DFT results

[r²SCAN] SrNbWO6 in P4/nmm, #129: atomic volume = 13.4 Å3/atom
[r²SCAN+U] CrF2 in P21/c, #14: atomic volume = 13.1 Å3/atom; vs experiment: volume 12.96 Å³/atom (diffraction)
[HSE06] Lu6CdSnO12 in R3, #146: atomic volume = 13.4 Å3/atom
[r²SCAN+U] Mg5VO6 in P4/mmm: atomic volume = 9.5 Å3/atom